First-principles data

According to PET-OMat-S (machine-learned potential), MnCo2Ga3 (P4/mmm, tetragonal) has a formation energy of -0.2 eV atom⁻¹. At the GGA-PBEsol level, FeCo2Rh (I-4m2) (on the lattice of FeIr2Rh) shows a total magnetic moment per atom of 1.8 μB/atom. According to HSE06+D3, ordered Ga0.875Al0.125Se0.625S0.375 (P3m1, trigonal) has an a-axis length of 3.692 angstrom, a c-axis lattice parameter of 32.48 angstrom, a crystallographic density Dx of 4.357 g/cm3, a mean nearest-neighbour (NN) spacing of 2.408 angstrom, a shortest center-to-vertex distance in the Se coordination polyhedron of 2.424 angstrom and a longest Se bond length in the first coordination shell of 2.440 angstrom. At the HSE level, ZrNi7 (P-6m2) (remark: doubtful: the cell isn't fully relaxed) shows a formation energy of -0.1 eV atom⁻¹. At the LAK level, TiTaNiAl5 (P2, monoclinic) (remark: doubtful: it includes the strain energy of another functional's geometry) shows a formation energy of -0.3 eV atom⁻¹. At the PET-OMat-S (machine-learned potential) level, Pt2NiAl4 (R-3m, rhombohedral) shows an elastic stiffness coefficient c44 of 61.44 GPa, a Voigt-Reuss-Hill Poisson ratio ν_VRH of 0.299, a polycrystalline longitudinal elastic wave velocity vl of 5.199 km s⁻¹, a polycrystalline transverse sound velocity of 2.786 km s⁻¹ and a Debye temperature ΘD from the average sound velocity of 375.3 K. According to SCAN, Ba2La2O5 (P21/c, monoclinic) has a median ħω of optical transitions of 8.591 eV. According to sX-LDA, WGeO4 (Pnna, orthorhombic) (under biaxial strain of +2% in the (001) plane) has a calculated VBM–CBM gap of 1.7 eV. According to GGA-PBEsol, Cs2Cu2ZrTe4 (P1, triclinic) has a formation energy of -0.6 eV atom⁻¹. At the HSE level, CoAg2AuIn2 (P-4m2, tetragonal) shows a calculated VBM–CBM gap of 0.0 eV. According to r2SCAN+rVV10, Co2Pt2CuRu2 (Pm, monoclinic) has a calculated VBM–CBM gap of 0.0 eV. According to r²SCAN, Ag2CdSiSSe3 (Cm, monoclinic) has a lowest zone-centre optic mode frequency (negative when imaginary) of 29.52 cm^-1. According to LDA, ZrNiSi3 (Cmmm) (at 12 GPa) has an average DOS within approximately ±0.2 eV of the Fermi level of 0.202 states/eV per atom. According to r2SCAN+D3(BJ), W3MoSe4Te4 (Cm) (-1% uniaxial strain along [100]) has a hole effective mass (harmonic mean over directions) of 1.105 m_0, an E(ε) − E(0) of 0.399 meV atom⁻¹ and an axial stress under uniaxial loading (tensile positive) of -0.476 GPa. At the vdW-DF-cx level, PoSbBr (P3m1, trigonal) shows an elastic stiffness coefficient c33 of 49.15 GPa, an elastic stiffness coefficient c44 of 24.29 GPa and a Voigt-Reuss-Hill Poisson ratio ν_VRH of 0.282. At the PET-MAD-S 1.6 (machine-learned potential) level, Mg3P2O8 (Cmce) (-2% biaxial strain in the (001) plane) shows an average volume per atom of 10 Å³/atom. Experiment gives unstrained Mg3P2O8 (P21/c) a volume of 12.18 Å³/atom (diffraction).